DFT results

Task: estimate the PET-OMat-S (machine-learned potential) result for gallium nitride (uniaxially strained by +1% along [11-20]).
Answer: strain energy per atom 1.151 meV atom⁻¹ and uniaxial stress (tension positive) 3.031 GPa

Q: What does GW (G0W0@LDA) give for aluminum nitride ([0001]–[1-100] shear strain: +1.2%)?
A: The computed energy gap is 5.7 eV.
Experiment gives unstrained AlN (P63mc) a band gap of 5.9 eV.

Task: estimate the PBE0@PBE result for a freestanding sheet of Al4TeSe2S (uniaxial strain of +2% in the sheet plane, transverse to the shortest primitive vector).
Answer: computed energy gap 2.8 eV

Q: What does DFT-PBE give for orthorhombic niobium(V) oxide (Pbam, no. 55) (-1.5% (001) biaxial strain)?
A: The lattice parameter a is 5.653 angstrom, the lattice parameter b is 11.96 angstrom, the lattice parameter c is 3.573 angstrom, the mass density is 3.655 g/cm^3, the avg. NN distance r_NN is 1.854 angstrom and the minimum first-shell distance around Nb is 1.798 angstrom.
As measured, unstrained Nb2O5 (phase not stated) has a density of 4.55 g/cm³.

Q: What does r²SCAN+D3(BJ) give for 2H-tungsten disulfide (uniaxially strained by -0.75% along [11-20])?
A: The volume per atom is 18 Å3/atom.
Experimentally, unstrained WS2 (P63/mmc) has a volume of 17.68 Å³/atom (diffraction).

Task: estimate the SevenNet-l3i5 (machine-learned potential) result for HfSi5Ge6 (Cm).
Answer: Hill-averaged shear modulus G_H 24.95 GPa, polycrystalline Young's modulus (Hill) 66.49 GPa, Poisson's ratio (Voigt–Reuss–Hill average) 0.332, polycrystalline longitudinal sound velocity 4.515 km/s, S-wave velocity of the polycrystalline material 2.263 km/s and Θ_D (elastic) 272.1 K

Q: What does DFT-PBE give for tetragonal Ba2HfPbO6 (P4/mmm, no. 123) (uniaxially strained by +4.5% along [100]) (remark: doubtful: the gap is so narrow that the bands may be crossed or inverted)?
A: The computed minimum direct band gap is 0.406 eV.

Q: What does DFT-r2SCAN give for monoclinic Ag3CuNi2Sn2 (Pm, no. 6) (+2% (001) biaxial strain)?
A: The volume per atom is 16 Å3/atom.

Q: What does DFT-PBEsol give for orthorhombic TiTa2Si6 (C222, no. 21)?
A: The E_form is -0.6 eV per atom.

Q: What does DFT-PBE give for tetragonal MgSnZn2O4 (P-42m, no. 111) (pressurized to 4 GPa) (remark: without LO-TO splitting)?
A: The ω_max(Γ) is 474 1/cm.

Q: What does PBEsol+D3 give for tetragonal MgSnO2 (P4mm, no. 99) (pressurized to 4 GPa)?
A: The directionally averaged hole effective mass (harmonic mean) is 0.844 m_e.

Task: estimate the DFT-PBEsol result for Ni (Fm-3m) (spins alternating (111) planes).
Answer: mass density 9.435 g/cm^3 and avg. NN distance r_NN 2.443 angstrom
Experiment gives Ni (Fm-3m) a density of 8.9 g/cm³ (fibre).

Task: estimate the SCAN result for orthorhombic InAl5P2As4 (Pmm2, no. 25).
Answer: directionally averaged hole effective mass (harmonic mean) 0.283 m_e

Q: What does DFT-PBEsol give for GaAlN2 (R-3m) (-1% biaxial strain in the (0001) plane)?
A: The strain energy per atom is 3.762 meV atom⁻¹ and the half-trace of the in-plane stress tensor (compression negative) is -6.745 GPa.

Q: What does SCAN give for hexagonal SrSn2 (P6/mmm, no. 191) (using the SrGa2 cell parameters)?
A: The computed energy gap is 0.0 eV.

Q: What does GW (G0W0@PBE) give for fluorite-type SrCl2 (Fm-3m) (-1% biaxial strain in the (001) plane)?
A: The computed energy gap is 7.6 eV.
As measured, unstrained SrCl2 (Fm-3m) has a band gap of 7.5 eV (Cl K and L2).

Task: estimate the DFT (LDA) result for a freestanding sheet of ScSnSbTe4 (remark: doubtful).
Answer: valence band maximum below the vacuum level 4.5 eV

Task: estimate the r²SCAN+D3(BJ)-ATM result for orthorhombic HfTi3O8 (C222, no. 21) (remark: doubtful: it includes the strain energy of another functional's geometry).
Answer: E_form -3.4 eV per atom

Q: What does HSE06@PBE give for WMoS2Se2 (Pm)?
A: The computed energy gap is 1.3 eV.
Measurements on WMoS2Se2 (alloy, P63/mmc) find an optical gap of 1.74 eV (nanostructure, UV-Vis absorbance).

Q: What does DFT-PBE give for tetragonal KNi4Pb2 (I4/mcm, no. 140)?
A: The net spin moment is 0.0 μ_B/atom.

Task: estimate the DFT-HSE06 result for Y6ScInN8 (P2/m).
Answer: computed minimum direct band gap 1.461 eV

Task: estimate the DFT-PBEsol result for hexagonal nickel monoboride (P63/mmc, no. 194) (+3% (0001) biaxial strain).
Answer: volume per atom 9 Å3/atom
As measured, unstrained NiB (Cmcm) has a volume of 8.02 Å³/atom (diffraction).

Q: What does PET-OMAD-S (machine-learned potential) give for orthorhombic Ga2TeSe (Fmmm, no. 69)?
A: The volume per atom is 24 Å3/atom.

Task: estimate the PBE+D3(BJ) result for In4Te2SeS (P3m1) (P3m1 order with 25% unlike pairs).
Answer: lattice parameter a 4.153 angstrom, lattice parameter c 16.80 angstrom, mass density 5.464 g/cm^3 and avg. NN distance r_NN 2.728 angstrom